K6MnS4 (P63mc): calculated and measured properties

Volume. Measurements give 29.33 Å³/atom (diffraction). Calculations give 29.35 Å³/atom with r2SCAN meta-GGA and 28.74 Å³/atom with r²SCAN+rVV10.